Simulation summary

Crystal & Symmetry & System & Theory & Result & measured \\
\hline
CsCl-type SrTe & No. 221 & - & DFT-HSE06 & calculated minimum direct band gap 1.062 eV; hole eff. mass (directional harmonic avg.) 0.271 m_0; median optical excitation energy 5.212 eV & SrTe (Fm-3m): smallest direct gap = 3.6 eV (optical spectroscopy) \\
C$_{6}$H$_{4}$ClNO$_{2}$ & No. 2 & at a pressure of 3 GPa & HSE06+D3 & calculated minimum direct band gap 4.415 eV; hole eff. mass (directional harmonic avg.) 5.294 m_0 & - \\
HfGeO$_{4}$ & No. 65 & - & DFT-PBEsol & calculated minimum direct band gap 1.497 eV & - \\
RuAsSe & P21 & +3% biaxial strain in the (001) plane, other dimensions held & DFT-HSE06 & calculated minimum direct band gap 1.803 eV; E(ε) − E(0) 35.42 meV per atom; mean in-plane normal stress in the tension-positive convention 10.27 GPa & - \\
C7H6P2 & P21 & - & r²SCAN+rVV10 & calculated minimum direct band gap 2.640 eV & - \\
Mg$_{3}$Cd$_{2}$HgTe$_{6}$ & No. 8 & under uniaxial strain of +3% in the [100] direction & GLLB-SC & calculated minimum direct band gap 1.758 eV & - \\
LuF$_{3}$ & No. 221 & - & PBE0 & calculated minimum direct band gap 9.710 eV & - \\
ordered Hg$_{0.4}$Cd$_{0.6}$Se$_{0.8}$Te$_{0.2}$ & No. 44 & (100) in-plane biaxial strain of +2%, no out-of-plane cell relaxation & HSE12 & calculated minimum direct band gap 0.787 eV & - \\
C12O12Ru4S4 & I-43m & at 4.5 GPa & DFT-HSE06 & calculated minimum direct band gap 3.670 eV & - \\
C$_{14}$H$_{14}$Cl$_{2}$N$_{2}$O$_{4}$Pt & No. 15 & at a pressure of 3 GPa & DD-r²SCANH & calculated minimum direct band gap 4.778 eV & - \\
GaSCl & No. 38 & - & HSE06+D3 & calculated minimum direct band gap 4.287 eV & - \\
HfW$_{2}$Se$_{8}$ & No. 164 & - & HSE06+D3 & calculated minimum direct band gap 1.023 eV & - \\
AgGaS2 & R-3m & - & optB88-vdW & calculated minimum direct band gap 1.190 eV & AgGaS2 (I-42d): band gap = 2.67 eV \\
ordered Sn$_{0.5}$Si$_{1.5}$O$_{3}$ & No. 146 & - & r²SCAN+rVV10 & calculated minimum direct band gap 2.258 eV & - \\
In2Ga3P4As & R3m & - & rSCAN & calculated minimum direct band gap 0.627 eV & - \\
CH$_{4}$ & No. 217 & - & TASK & calculated minimum direct band gap 11.34 eV & - \\
ordered Zn$_{0.2}$Cd$_{0.8}$S$_{0.8}$Se$_{0.2}$ & No. 1 & -1.5% strain along [010], no Poisson relaxation & sX-LDA & calculated minimum direct band gap 1.768 eV & - \\
SrZn$_{2}$F$_{6}$ & No. 12 & - & DFT-r2SCAN & calculated minimum direct band gap 5.427 eV & - \\
cubic CaSiO3 perovskite & Pm-3m & - & DFT-HSE06 & calculated minimum direct band gap 6.913 eV; hole eff. mass (directional harmonic avg.) 0.858 m_0 & - \\
C$_{2}$H$_{6}$Hg & No. 14 & sheared by +2.25% between the [001] and [010] axes & HLE17 & calculated minimum direct band gap 5.184 eV & - \\
Ge3Si3N8 & R3 & +3% uniaxial strain along [0001], other dimensions held & evGW@r²SCAN & calculated minimum direct band gap 5.212 eV & - \\
Ag$_{2}$MgSiS$_{4}$ & No. 31 & lattice parameters set to Ag$_{2}$CdSiS$_{4}$ values & DFT-HSE06 & calculated minimum direct band gap 2.761 eV & - \\
Sr$_{2}$CdO$_{2}$I$_{2}$ & No. 12 & - & DFT-HSE06 & calculated minimum direct band gap 4.405 eV & - \\
β-cristobalite SiO$_{2}$ & No. 227 & - & AM05 & calculated minimum direct band gap 5.613 eV & SiO2 (P42/mnm): optical gap = 8.75 eV (single crystal, 290 K, optical absorption threshold) \\
high-pressure clinoenstatite (MgSiO$_{3}$) & No. 15 & under biaxial strain of -1% in the (100) plane & DFT-r2SCAN & calculated minimum direct band gap 5.798 eV & unstrained MgSiO3 (enstatite, Pbca): band gap = 8.8 eV (300 K, normal-incidence specular reflectance) \\
Cd$_{5}$ZnSSe$_{5}$ & No. 156 & - & DFT-HSE06 & calculated minimum direct band gap 1.567 eV; median optical excitation energy 6.002 eV & - \\
ordered LaTa$_{0.5}$Nb$_{0.5}$O$_{4}$ & No. 2 & lattice parameters set to Lu$_{2}$TaNbO$_{8}$ values & DFT-HSE06 & calculated minimum direct band gap 5.278 eV & - \\
rhombohedral Ba$_{2}$BiTaO$_{6}$ & - & - & HSE06@PBE & calculated minimum direct band gap 3.692 eV & Ba2BiTaO6 (R-3): band gap = 3.2 eV (film, 40 nm, optical absorption) \\
PbZn$_{2}$Se$_{2}$Te & No. 156 & - & DFT-HSE06 & calculated minimum direct band gap 1.449 eV; hole eff. mass (directional harmonic avg.) 0.461 m_0 & - \\
Cd3Sn2SSe4 & R3m & - & DFT-HSE06 & calculated minimum direct band gap 1.168 eV & - \\
C$_{26}$H$_{18}$Se$_{2}$ & No. 2 & - & DD-PBE0 & calculated minimum direct band gap 3.619 eV & - \\
Cs$_{3}$ClBr$_{2}$ & No. 164 & - & GW (G0W0 from HSE06) & calculated minimum direct band gap 7.390 eV & - \\